The (10-10) surface of potassium hexafluoroplatinate in P-3m1 (thickness t = 5.1 Å) was studied in HSE06@PBE, where its E_vac − E_VBM equals 7.15 eV.
Neutral V_Mo (next to 3 S and 3 Te) in Mo3S4Te4Ti in P3m1 (36-atom supercell) was studied in PBE+D3(BJ), where its DOS within ~0.4 eV of EF equals 0.551 states/eV per atom.
Within DFT (PBE), the (110) surface of Mo3W2 in C2/m (thickness t = 12.6 Å) is found to have a DOS within ~0.2 eV of EF of 0.801 states/eV per atom.
Within BLYP, Mo4S5Se3 in Pm is found to have a calculated energy band gap of 0.68 eV.
Within DFT (PBE), a nanosheet of GeSb4SnTe8 in C2/m (2-layer stack) is found to have an E_vac − E_VBM of 4.38 eV.
Within DFT (PBE), the (001) surface of Lu2In3N5 in Immm (8.3 Å film) (remark: doubtful) is found to have a calculated energy band gap of 0.00 eV.
A (110)-oriented film of tantalum(IV) carbide (around 8 angstroms thick, outermost tantalum swapped out for niobium) was studied in DFT (PBEsol), where its DOS within ~0.2 eV of EF equals 0.493 states/eV per atom.
Sc2AlIn2GaN6 in C2 was studied in SevenNet-l3i5 (machine-learned potential), where its incompressibility equals 159 GPa.
Within DFT (PBEsol), the (11-20) surface of dicesium oxide in R-3m (thickness t = 10.7 Å) (remark: doubtful: it includes the strain energy of another functional's geometry) is found to have a surface energy per unit area of 0.18 J m-2.
The (0001) surface of beta-trigermanium tetranitride in P63/m (thickness t = 7.7 Å) was studied in DFT (PBE), where its E_vac − E_VBM equals 5.96 eV.
A sheet of rhombohedral Bi2Se3 in R-3m (1 layer) was studied in LDA (VWN), where its calculated direct band gap equals 1.219 eV. In experiments on Bi2Se3 (tetradymite-type layered, R-3m), the optical gap is 0.52 eV (few layers, film, 6 layers, optical absorption).
Within DFT (PBEsol), MoSi2Ti in Pmn21 is found to have a DOS within ~0.4 eV of EF of 0.593 states/eV per atom.
Within DFT (LDA), diamond cubic Si in Fd-3m is found to have a calculated direct band gap of 2.506 eV. When Si (Fd-3m) is measured, the smallest direct gap is 3.35 eV (298 K, unstrained, E0' transition at zone centre).
Li3N in P6/mmm was studied in DFT (PBEsol) (remark: doubtful), where its one-third of the trace of the high-frequency dielectric tensor equals 6.005 and its static refractive index n(0) averaged over directions equals 2.450. Experimentally, it has a refractive index of 2.12 (at 589 nm).
Within DFT (PBEsol), the (11-20) surface of CdSSeZn in P3m1 (thickness t = 4.0 Å) is found to have an E_vac − E_VBM of 6.12 eV.
Within DFT (PBEsol), the (110) surface of CdLi3 in Fm-3m (thickness t = 7.0 Å) is found to have a calculated energy band gap of 0.00 eV.
Li2TaNbO6 in R3 was studied in SevenNet-l3i5 (machine-learned potential), where its incompressibility equals 109 GPa.
Within DFT (PBEsol), MnGe in P213 (remark: doubtful) is found to have a DOS within ~0.2 eV of EF of 0.629 states/eV per atom.
The (11-20) surface of MgZn3O4 in R3m (6.5 Å film) was studied in DFT (PBEsol), where its electron affinity (EA) equals 4.12 eV.
Within DFT (PBEsol), the (100) surface of FeNi in C2 (thickness t = 4.0 Å) is found to have a DOS within ~0.2 eV of EF of 0.998 states/eV per atom, a spin polarization near EF of -65.73 % and a largest local spin magnetic moment μ_spin of 2.810 Bohr magnetons.
Within DFT (r2SCAN), neutral Vac_V in C3Ta2V in I4/mmm (30-atom supercell) is found to have a mean outward relaxation of the nearest neighbours around the defect of 0.053 Å and a maximum host-atom displacement Δr_max of 0.193 Å.
Within DFT (LDA), MoS3SeW in P3m1 is found to have a calculated widest gap in the density of states around EF of 0.688 eV and a calculated occupied-unoccupied gap of 0.688 eV.
Cl11Cs4GeISn in Cm was studied in DFT (r2SCAN), where its mean nearest-neighbour (NN) separation for chlorine equals 2.384 Å and its mean nearest-neighbour (NN) separation for iodine equals 2.819 Å.
The (0001) surface of trigonal tellurium (thickness t = 6.0 Å) was studied in DFT (LDA), where its electron affinity (EA) equals 4.98 eV. Measurements on Te (P3121) find an electron affinity of 4.6 eV.
Within DFT (r2SCAN), Cl substituting for N (site 5 of 6) in TiTa2Nb3N6 in P3m1 (16.7% Cl) is found to have a DOS within ~0.4 eV of EF of 0.352 states/eV per atom.
Neutral V_O (site 2 of 3) in MgO3Zn2 in P21 (24-atom supercell, elemental reference states) was studied in MACE-MPA-0+D3(BJ) (machine-learned potential), where its formation enthalpy equals 5.41 eV.
Within r2SCAN+D3(BJ), Cl_S (site 3 of 4) in a sheet of Mo3S4Se2 (substitution level 1/12) is found to have a total magnetic moment per cell of 1 Bohr magnetons and a largest local spin magnetic moment μ_spin of 0.566 Bohr magnetons.
AgH3Li in R3c was studied in MACE-MPA-0 (machine-learned potential), where its average volume per atom equals 9.6 Å³/atom.
Ga4In2S3Se3 in Cm was studied in DFT (LDA), where its ΔHf equals -0.62 eV atom⁻¹.
InN5Sc2Y2 in C2/m was studied in PET-OMat-S+D3(BJ) (machine-learned potential), where its modulus of rigidity (Hill average) equals 114.0 GPa and its E_VRH equals 280.4 GPa.
AgCoCu in I4mm was studied in EAM (force field), where its lowest zone-center optical phonon frequency (negative if imaginary) equals 116.1 cm-1.
The (11-20) surface of CuS2Zn in P3m1 (thickness t = 7.3 Å) was studied in DFT (PBEsol), where its surface energy per unit area equals 0.54 J m-2.